DFT results

C4H10F4GeS2 (space group P2_1/c, monoclinic), under 6 GPa pressure; HSE06+D3(BJ); cell volume per atom 8.3 A^3/atom; vs expt.: C4H10F4GeS2 (P21/c) at ambient pressure: volume 10.28 Å³/atom (120 K, diffraction)
RbLiH2Br2Cl2 (space group C2), C2 order with 22% unlike pairs; DFT (PBEsol); cell volume per atom 24.7 A^3/atom